crystal, space group, case, method, remark, result, experimental value
BeO, I4/m, -, Tersoff (force field), -, volume 9 Å^3/atom, BeO (P63mc): volume = 6.90 Å³/atom (diffraction)
Pb2Zn2SSe3, R3m, constrained to the Hg2Zn2SSe3 lattice, PBEsol, -, calculated electronic band gap 0.4 eV, -
YZn2Ge, Amm2, -, PBEsol, without LO-TO splitting, highest optical phonon frequency at Γ 224 1/cm, -
Ga2Si2O7, Fd-3m, -, PBEsol, -, E_form -2.3 eV atom⁻¹, -
TaMo2, P4/nmm, -, r2SCAN, -, product of resistivity and electron mean free path along the c direction 13.25 10⁻¹⁶ Ω m², -
karrooite (MgTi2O5), Cmcm, -, LDA, -, E_form -3.4 eV atom⁻¹, "formation enthalpy = -2509 kJ/mol (298 K, NIST-JANAF thermochemical tables)"
MoTa2VC2, Pm, -, HSE06, -, DOS within ~0.2 eV of E_F 0.348 states/eV per atom, -
Ca2SeH2, I4/mmm, -, r2SCAN, -, direction-averaged hole mass m_h (harmonic mean) 0.716 m₀, -
Ca3PdAg2, P4/mmm, -, WC, doubtful, DOS within ~0.2 eV of E_F 0.516 states/eV per atom, -
BaCa3S4, P4/mmm, at 2 GPa, r2SCAN+SOC, -, volume 25 Å^3/atom, -
RaSrMgMoO6, F-43m, -, PET-MAD-S 1.6 (machine-learned potential), -, lowest zone-centre optic mode frequency (negative when imaginary) 45.31 1/cm, -
ThCdNAs, R-3m, uniaxially strained by -0.75% along [11-20], SevenNet-0+D3(BJ) (machine-learned potential), -, lowest zone-centre optic mode frequency (negative when imaginary) 56.03 1/cm, -
Co2AsPO8, P-1, -, vdW-DF3-opt1, -, electron effective mass m* 1.06 m₀, -
CdHg2ZnTe4, P-4m2, -, Stillinger-Weber (force field), -, shear modulus (VRH average) 16.76 GPa; VRH Young's modulus 44.72 GPa; elastic constant C11 72.29 GPa; elastic constant C12 28.29 GPa; elastic constant C13 35.34 GPa; elastic constant C33 61.37 GPa, -
CdSnPAs, I212121, -, PET-MAD-S 1.6 (machine-learned potential), -, shear modulus (VRH average) 24.82 GPa; VRH Young's modulus 65.10 GPa; Poisson's ratio (Voigt–Reuss–Hill average) 0.311; isotropic aggregate V_P 4.172 km/s; transverse wave speed c_T in a polycrystalline solid 2.184 km/s; Θ_D (elastic) 242.8 K, -
Na2TaNbO6, Imm2, -, MACE-MPA-0 (machine-learned potential), without LO-TO splitting, highest optical phonon frequency at Γ 927 1/cm, -
SrCu3O4, Cmmm, -0.5% uniaxial strain along [010], r2SCAN, -, magnetic moment 0.1 μB per atom, -
laitakarite (Bi4Se3), -, uniaxially strained by -3% along [1-100], r2SCAN+D3(BJ), -, lowest zone-centre optic mode frequency (negative when imaginary) 22.44 1/cm, -
CdZn3TeSSe2, Amm2, -, WC, -, calculated electronic band gap 0.0 eV, -
HfSn2GeO8, Cmmm, -, PBEsol, -, transverse wave speed c_T in a polycrystalline solid 3.680 km/s; Θ_D (elastic) 540.6 K, -
BaZn2AlSn, I4mm, -, SevenNet-0 (machine-learned potential), doubtful: it relaxed to a cell whose proportions differ from the given one's by over 8%, E_form -0.4 eV atom⁻¹, -
Ag2LuGaSe2Te2, C2, -, PBEsol, -, E_form -0.5 eV atom⁻¹, -
Al7P4Sb3, R3m, -, HSE06, -, calculated smallest direct gap 1.125 eV, -
SrZnAsH, P3m1, -, HSE06, -, unit-cell edge length a 4.225 Å; unit-cell parameter c 4.849 Å; mass per unit volume 5.072 g cm⁻³; average nearest-neighbor distance 2.113 Å; mean bond length at the As site for 3-fold coordination 2.500 Å, -